[GGA-PBEsol] TiCuAl4 in I4/mmm, Zn_Cu, 1 out of 4 (remark: doubtful): density of states within about 0.4 eV of the Fermi level = 0.699 states/eV per atom
[LDA] SnCSi6 in P-42m: density of states within about 0.4 eV of the Fermi level = 0.201 states/eV per atom, energy of mixing from SnSi3 and CSi3 in the P-4m2 structure = 114.6 meV/atom
[r²SCAN] CaHfO2Te in I4mm, (100) surface, 3.8 Å film: calculated smallest direct gap = 2.015 eV
[PET-MAD-S 1.6 (machine-learned potential)] TaNb2N3 in P-6m2, neutral N_i, 24-atom supercell, elemental reference states: formation energy = 4.58 eV
[HSE06@PBE] (11-20) Ga3P2As surface in P3m1, film thickness 3.9 Å: calculated band gap = 2.44 eV
[PET-OMAD-S (machine-learned potential)] (100) ferroelectric orthorhombic hafnium(IV) oxide surface, film thickness 7.8 Å: surface energy = 1.43 J/m2
[LDA] Fe4C in Pm-3m (remark: doubtful): lattice constant a = 3.645 Å
[GGA-PBE] AlInO3 in R3c, neutral V_Al, cell size N_atoms = 40: mean outward shift of the defect site's first shell of neighbours = 0.196 Å, largest shift of a host atom = 0.296 Å
[r²SCAN] GaAlPSb in P2221: elastic Debye temperature = 357.4 K
[GGA-PBE] BaSrTiPbO6 in Cm (remark: doubtful): hole mass (harmonic mean over directions) = 2.280 m_e
[r²SCAN] W2B (tungsten hemiboride) in I4/mcm, neutral H_i, cell size N_atoms = 24: density of states within about 0.4 eV of the Fermi level = 0.482 states/eV per atom
[MACE-MPA-0+D3(BJ) (machine-learned potential)] WMoSe3Te in P3m1, In_W, 1 out of 4: substitution energy = 2.28 eV
[EAM (force field)] CoFe in R-3m: volume = 11.3 Å³/atom [experiment: CoFe (Pm-3m): volume = 11.66 Å³/atom (diffraction)]
[GGA-PBEsol] full-Heusler Co2MnSi: volume = 10.7 Å³/atom [experiment: volume = 11.09 Å³/atom (diffraction)]
[r²SCAN] WGeSi in I4mm, neutral V_Si, cell size N_atoms = 27: density of states within about 0.4 eV of the Fermi level = 0.348 states/eV per atom
[GGA-PBEsol] Ga2AsSb in R3m, Si_Sb (site 2 of 2), 1 out of 8: density of states within about 0.4 eV of the Fermi level = 0.118 states/eV per atom
[SevenNet-l3i5+D3(BJ) (machine-learned potential)] (100) In3PAs2 surface in C2, film thickness 18.9 Å: surface energy = 0.72 J/m2
[PBEsol+D3(BJ)] (11-20) In5P3As2 surface in R3m, film thickness 8.6 Å: ionization potential = 5.03 eV
[GGA-PBEsol] CsRbSCl6 in F-43m, Ga substituting for S, 1 in 4: substitution energy = -2.66 eV
[PBEsol0] HfZrO4 (hafnium zirconate) in Pc: calculated band gap = 6.07 eV
[GGA-PBE] K2Sb2ZrS6 in P-3, neutral V_Sb, cell size N_atoms = 33 (remark: doubtful): net spin moment of the cell = 0.019 μB, largest spin moment on one atom = 0.001 μB
[LDA] HfZrSnSe6 in P3m1, Ta substituting for Zr, 1 in 4 (remark: doubtful): net spin moment of the cell = 0.097 μB, largest spin moment on one atom = 0.030 μB
[GGA-PBEsol] ScInGaAlS6 in Cm: electron effective mass = 0.62 m_e
[SevenNet-l3i5 (machine-learned potential)] Zn5S4Te in I-4m2: shear modulus (Hill average) = 23.82 GPa, Young's modulus (Hill average) = 63.56 GPa, elastic constant C11 = 99.70 GPa, elastic constant C12 = 35.64 GPa, elastic constant C13 = 54.47 GPa, elastic constant C33 = 87.71 GPa